Calculated properties

Q: What does r²SCAN give for a (100) slab of ordered InAs0.2Sb0.8 in I-4m2, no. 119 (7.0 Å thick film)?
A: The calculated minimum direct energy gap is 0.693 eV.

Task: estimate the PBE result for WCr3O8 in Cmmm, no. 65.
Answer: electronic DOS in a window of about ±0.4 eV centered on the Fermi energy 0.261 states/eV per atom, spin polarization near the Fermi level 75.54 % and largest local spin magnetic moment μ_spin 2.478 μB

Q: What does PBE give for Ti5SnN6 in C2/m, no. 12?
A: The electronic DOS in a window of about ±0.4 eV centered on the Fermi energy is 0.466 states/eV per atom.

Q: What does rev-vdW-DF2 give for neutral antisite Nb on the Mo sublattice (site 2 of 3) in NbMo3S7Se in P3m1, no. 156 (36-site supercell) (remark: doubtful)?
A: The electronic DOS in a window of about ±0.4 eV centered on the Fermi energy is 0.280 states/eV per atom.

Q: What does PBEsol give for PbSiGe3C5 in R3m?
A: The V/N is 13 Å3/atom.

Q: What does PBE give for KNa5Sb2O8 in P2 (remark: doubtful: it includes the strain energy of another functional's geometry)?
A: The ΔHf is -1.5 eV atom⁻¹.

In the lab, NaNbO3 (Pbcm) shows a volume of 11.88 Å³/atom (diffraction).
Q: What does MACE-MPA-0+D3(BJ) (machine-learned potential) give for tetragonal NaNbO3 in P4/mbm?
A: The V/N is 12 Å3/atom.

Q: What does PBE give for a neutral interstitial H atom in M'-type YTaO4 (24-atom supercell, elemental reference states)?
A: The formation enthalpy is 2.2 eV.

Task: estimate the SevenNet-l3i5 (machine-learned potential) result for a (001) slab of AuCuIn in Cmcm, no. 63 (4.5 Å thick film).
Answer: surface energy 0.7 J m⁻²

Q: What does PBE give for a neutral interstitial N atom in Cu (27-site supercell)?
A: The greatest distance moved by any host atom is 0.111 angstrom.

Q: What does PET-OMat-S (machine-learned potential) give for a (100) slab of ordered Sc0.75Ga0.25N in I4/mmm, no. 139 (4.5 Å thick film)?
A: The surface energy is 0.9 J m⁻².

Task: estimate the PBEsol result for a Tl substitutional on Pb in ordered PbSe0.5Te0.5 in R-3m, no. 166 (sublattice concentration 1/14).
Answer: lattice parameter a 4.437 angstrom, c lattice constant 21.62 angstrom, average distance from the impurity site to the 6 nearest atoms 3.165 angstrom and relative change in mean atomic volume -0.347 %